formula & space group & case & experimental value & method & result \\
\hline
CoPtNi$_3$Al$_5$ & P4mm & P4mm chemical order, 18% hetero-pairs & - & DFT-PBEsol & DOS near E$_F$ (about ±0.4 eV) 0.465 states/eV per atom \\
C$_{18}$H$_{10}$Cl$_2$O$_2$S$_2$ & P$\bar{1}$ & ε_[100] = -0.75%, uniaxial & unstrained C18H10Cl2O2S2 (P-1): optical gap = 2.08 eV (295 K, optical spectroscopy) & DD-PBE0 & calculated bandgap energy 2.92 eV \\